C22H12Cl2 (P21/c): theory against experiment

Volume
- calculated, r2SCAN+rVV10: 10.13 Å³/atom
- experiment: 10.46 Å³/atom (293 K, diffraction)
- experiment: 10.48 Å³/atom (110 K, diffraction)